Computed values

[our DFT code (PBE)] NbC on GaN with an interlayer of ten aluminum nitride planes followed by two gallium nitride planes (strain −2.4%, indium in plane no. 3 of the channel) (remark: planes in order from the GaN): ns = 16.7 10¹²/cm², average potential barrier height = 2.16 eV, lowest buckling distance among the nitride planes = 0.61 Å, depth of the 2DEG = 6.00 Å, subband splitting ΔE = 1.15 eV
[HSE06+D3] SbOF3 (Cmc21): mean atomic volume = 13.3 Å3/atom
[r2SCAN+rVV10] Sn2OIF (Cmme): electron density-of-states effective mass = 0.41 m_0, lightest principal electron mass = 0.24 m_0, m*e along the heaviest axis = 0.60 m_0, vertical energy gap from the conduction band edge to the next band up = 1.15 eV, hole density-of-states effective mass = 2.65 m_0, mh* along the lightest direction = 0.61 m_0
[our DFT code (PBE)] Ag(111), 25 °C, 1 Pa (remark: counted from water less hydrogen): ΔE_O = 2.21 eV
[DFT-PBEsol] Ca2H2S3 (P-3m1): mean atomic volume = 19.9 Å3/atom
[DFT-r2SCAN] cubic Ni6InSb (Fm-3m) (remark: the magnetic order is undecided): min(E_non-FM) − EFM = 0.0 meV per magnetic atom
[r2SCAN+U ΔSCF, scaled to measurement] monoclinic SrBeF4 (P21/c): predicted lowest 4f → 5d excitation energy of Eu²⁺ = 3.63 eV
[r2SCAN+rVV10] rhombohedral TlInCl6 (R-3): formation energy = -1.15 eV per atom
[r2SCAN+rVV10] LaPdBi (P63mc), (10-13) surface: surface formation energy = 1.11 J/m²
[DFT-r2SCAN] triclinic Rb4SnO4 (P-1): total magnetic moment per atom = 0.00 Bohr magnetons per atom
[DFT-r2SCAN] hexagonal K2SiF6 (P63mc): calculated bandgap = 8.62 eV [observed: K2SiF6 (Fm-3m): optical gap = 9.6 eV (powder, 7.3 K, exciton peak in synchrotron VUV luminescence excitation spectrum)]
[HSE (33% exact exchange) defect energies in mass action] InP with 10^16.72 zinc dopant atoms per cubic centimetre, synthesized at 850 °C with the anion share set to 0.48: decimal logarithm of the hole number density per cubic centimetre = 16.71, log10 dopant solubility [cm^-3] = 19.36, dopant chemical potential relative to saturation = -0.839 eV
[r2SCAN+rVV10] tetragonal TaO(PO4) (P4/n): total magnetic moment per atom = 0.00 Bohr magnetons per atom
[r2SCAN+rVV10] tetragonal Li2CdGeSe4 (I-4), neutral germanium vacancy, Ge-rich growth conditions: formation enthalpy = 3.65 eV
[VASP (PBE, rigid bands)] 0.5% tensile-strained H/Si5/H slab with a 2D electron density of 1.7×10¹³ cm⁻²: Stark-induced change in the band gap = -51 meV
[DFT-r2SCAN] (110) tetragonal LaGaSi surface (I41md): E_vac − EF = 3.46 eV